DFT results

AK13 run on Ag2ZnSiTe4 (I-42m), antimony atom occupying a silicon lattice site, 1 of 5 replaced (remark: doubtful) finished: calculated widest gap in the density of states around E_F = 0.599 eV
hybrid DFT (HSE06) run on KCaClBr2 (Cmcm), rubidium atom occupying a potassium lattice site, 1 of 6 replaced finished: calculated widest gap in the density of states around E_F = 5.851 eV, calculated highest occupied to lowest unoccupied eigenvalue gap = 5.851 eV
hybrid DFT (HSE06) run on rhombohedral bismuth ferrite (R3c) finished: calculated widest gap in the density of states around E_F = 3.443 eV, calculated highest occupied to lowest unoccupied eigenvalue gap = 3.443 eV, highest spin magnetic moment among all atomic sites = 4.065 μ_B; vs observed: ordered moment = 3.8 μB (for Fe, approximate)
hybrid DFT (HSE06) run on magnesium sesquicarbide (Mg2C3) (P2_1/c) finished: calculated widest gap in the density of states around E_F = 2.452 eV, calculated highest occupied to lowest unoccupied eigenvalue gap = 2.452 eV
evGW0@PBEsol run on GeSi7 (Pmma) finished: calculated widest gap in the density of states around E_F = 0.741 eV, calculated highest occupied to lowest unoccupied eigenvalue gap = 0.741 eV
DFT-PBEsol run on Ag2PbSnCl6 (R3), zinc atom occupying a silver lattice site (site 2 of 2), 25% Zn doping finished: calculated widest gap in the density of states around E_F = 2.200 eV, calculated highest occupied to lowest unoccupied eigenvalue gap = 0.000 eV
DD-r2SCANH run on AgNCO (P2_1/m) finished: calculated widest gap in the density of states around E_F = 4.235 eV, calculated highest occupied to lowest unoccupied eigenvalue gap = 4.235 eV
HISS run on α-Cu3V2O8 (P-1), Ta substituting for V, 1 in 4 finished: calculated widest gap in the density of states around E_F = 3.761 eV, calculated highest occupied to lowest unoccupied eigenvalue gap = 3.761 eV, net μ_spin per cell = 6 μ_B, highest spin magnetic moment among all atomic sites = 0.808 μ_B; vs observed: undoped Cu3V2O8 (P-1): band gap = 2.18 eV (powder, diffuse reflectance)
r2SCAN+D3(BJ)-ATM+SOC run on Hf5S6Se4 (C2/m), antimony atom occupying a selenium lattice site (site 1 of 2), 1 of 12 replaced finished: calculated widest gap in the density of states around E_F = 0.316 eV, calculated highest occupied to lowest unoccupied eigenvalue gap = 0.000 eV; vs observed: undoped HfS1.2Se0.8 (alloy, CdI2-type layered hexagonal, P-3m1): band gap = 1.66 eV (300 K, optical absorption)
HISS run on CaIn2Bi2 (P6_3/mmc) (remark: doubtful: the k-points may have missed a band edge, or a crossing of bands) finished: calculated widest gap in the density of states around E_F = 0.261 eV, calculated highest occupied to lowest unoccupied eigenvalue gap = 0.261 eV
DFT (r2SCAN) run on Ba2ZnSi2SO6 (P1), middle one of the dopant pairs finished: calculated widest gap in the density of states around E_F = 3.905 eV, calculated highest occupied to lowest unoccupied eigenvalue gap = 3.905 eV
PBE0-1/3 run on BaRh2F12 (P-1), neutral Rh vacancy, 30-atom cell (remark: doubtful) finished: calculated widest gap in the density of states around E_F = 1.865 eV